Simulation summary

Task: estimate the MPB, on r2SCAN with the gap of HSE06 result for orthorhombic BeGa$_{2}$SnO$_{6}$ (Pnma, No. 62).
Answer: shortest wavelength with anomalous dispersion in a waveguide 569 nm

Q: What does r2SCAN give for tetragonal LiBe$_{2}$AlSe$_{4}$ (I$\bar{4}$, No. 82)?
A: The calculated VBM–CBM gap is 3.12 eV.

Q: What does strained cells' stresses (r2SCAN+rVV10) give for tetragonal Tl$_{3}$InSe$_{4}$ (I$\bar{4}$2m, No. 121) (temperature: 600, bands: hse06, carriers: electrons, doping: 19)?
A: The longitudinal elastic stiffness given to AMSET is 52 GPa.

Task: estimate the HSE06 result for triclinic Rb$_{2}$SnTe$_{3}$ (P$\bar{1}$, No. 2).
Answer: formation energy per atom -0.80 eV/atom

Q: What does r2SCAN give for tetragonal Ni$_{3}$ZnAl$_{2}$ (P4/mmm, No. 123)?
A: The formation energy per atom is -0.54 eV/atom.

Q: What does r2SCAN+DMFT at 600 K give for tetragonal Ru$_{2}$VO$_{6}$ (P4$_{2}$/mnm, No. 136) (double counting: following, bands: r2scan, kelvin: 600)?
A: The relative change in resistivity for a tenfold reduction in the assumed scattering rate is 61 %.

Task: estimate the r2SCAN+U result for tetragonal Pt$_{2}$TiO$_{6}$ (P4$_{2}$/mnm, No. 136).
Answer: formation energy per atom -1.58 eV/atom

Q: What does ensemble Monte Carlo (on r2SCAN's valleys corrected by HSE06) give for tetragonal AgCuCdSiTe$_{4}$ (I$\bar{4}$, No. 82)?
A: The electron drift velocity at 100 kV/cm is 0.44 10⁷ cm/s.

Q: What does the bands' velocities (r2SCAN, with PBEsol's spin-orbit correction) give for tetragonal Mg$_{6}$GeSb (P4/nmm, No. 129) (spin-orbit: if heavy)?
A: The plasma frequency (r2SCAN, with any SOC correction) is 3.69 eV.

Task: estimate the Boltzmann equation in r2SCAN+rVV10 result for wurtzite magnesium telluride (temperature: 300).
Answer: Tr(κ$_{L}$)/3 at room temperature from DFT (r2SCAN) and the Boltzmann transport equation 13.40 W/mK, lattice thermal conductivity along the least conductive direction at room temperature (dispersion-corrected r2SCAN) 12.5 W/mK, lattice thermal conductivity anisotropy ratio κ$_{max}$/κ$_{min}$ at room temperature (BTE, r2SCAN) 1.20, mean fractional phonon linewidth at room temperature from r²SCAN Boltzmann transport calculations 0.92 % and r2SCAN BTE coherent share of κ$_{lat}$ at room temperature 0.24 %

Q: What does r2SCAN+rVV10 give for tetragonal Tl$_{2}$Pb$_{2}$ZrTe$_{5}$ (P4$_{1}$, No. 76)?
A: The net magnetization is 0.00 μB/atom.

Q: What does PBEsol give for tetragonal Nb$_{4}$MoBe$_{2}$Si (I4/mcm, No. 140)?
A: The electrical resistivity at 300 K is 57.6 μΩ-cm.

Task: estimate the r2SCAN+rVV10 result for rhombohedral gallium monosulfide (GaS) (R$\bar{3}$m, No. 166).
Answer: calculated VBM–CBM gap 1.94 eV
Experimentally, GaS (3-layer polytype, R-3m) has a band gap of 2.55 eV (film, room-temperature photoluminescence).

Q: What does r2SCAN give for monoclinic Ag$_{2}$Zn$_{2}$SiO$_{5}$ (C2, No. 5)?
A: The calculated VBM–CBM gap is 0.75 eV.

Q: What does an optimally tuned hybrid with spin-orbit coupling give for Sr2AuO3 (C2/m)?
A: The calculated VBM–CBM gap is 2.19 eV.

Q: What does PBEsol give for the (210) cubic BeAl$_{2}$Se$_{4}$ surface (Fd$\bar{3}$m, No. 227)?
A: The surface energy is 0.54 J m⁻².